compound; space group; case; method; remark; result; lab value
La2WMoN6; Pmm2; at 5 GPa; DFT-PBE; -; "lattice constant a 3.928 Å; lattice constant b 7.857 Å; lattice constant c 4.197 Å; density 8.225 g/cm³; mean distance to the nearest neighbour 2.032 Å; shortest distance from Mo to its first shell of neighbours 1.783 Å"; -
tetragonal BaTiO3; P4mm; -2% uniaxial strain along [100]; SevenNet-l3i5 (machine-learned potential); -; "energy relative to the unstrained cell 3.027 meV/atom; uniaxial stress, positive in tension -3.542 GPa"; -
B1 ZnO; -; -; GW (G₀W₀@PBE); -; calculated band gap 2.13 eV; ZnO (P63mc): band gap = 3.2 eV (300 K)
Zr2TiGeO8; Cm; at 15 GPa; LAK; doubtful; hole mass (harmonic mean over directions) 5.488 m_e; -
tetragonal MnPtAs; P42/mmc; -; revTPSS; -; "density of states within about 0.2 eV of the Fermi level 0.411 states/eV per atom; spin polarisation near the Fermi level -5.84 %; largest spin moment on one atom 4.091 μB"; -
cubic NbOs2Al; Fm-3m; -; DFT (LDA); without LO-TO splitting; highest zone-center phonon frequency 309 cm⁻¹; -
tetragonal BiFeO3; -; -; rev-vdW-DF2; not the ground state; net magnetic moment 0.94 μB per atom; BiFeO3 (perovskite): saturation moment per atom = 0.01 μB (in a saturating field, 5 K, weak ferromagnetism of canted antiferromagnet, epitaxial film, SQUID magnetometry)
low quartz (SiO2); -; -; DFT (LDA); -; energy relative to the C2221 structure -34.63 meV/atom; -
orthorhombic MgZnSn4O10; Amm2; -; PBEsol+U; -; calculated band gap 1.39 eV; -
zinc blende Si0.5Ge0.5; -; +3.6% biaxial strain in (110), no Poisson relaxation; DFT-PBEsol; -; "energy relative to the unstrained cell 32.14 meV/atom; mean in-plane stress, positive in tension 6.290 GPa"; -
orthorhombic CuBiSeCl2; Cmcm; -; DFT-HSE06; -; calculated band gap 1.70 eV; CuBiSeCl2 (Pnma): band gap = 1.33 eV (powder, 300 K, diffuse reflectance)
orthorhombic CdZn6O7; Imm2; under biaxial strain of +2.4% in the (010) plane; DFT (LDA); doubtful: the gap is so narrow that the bands may be inverted; mean electron effective mass 0.07 electron masses; -
Ga2BC2; I4/mmm; -; DFT-PBE; -; volume 11.2 Å³ per atom; -
Sr2HfGeO6; Fm-3m; at 5 GPa; DFT-PBEsol; doubtful; elastic constant C11 393.7 GPa; -
WCo3PtNi3; P-4m2; -; DFT-r2SCAN; -; volume 11.9 Å³ per atom; -
1T-HfSe2; P-3m1; -; rev-vdW-DF2; -; volume 24.8 Å³ per atom; -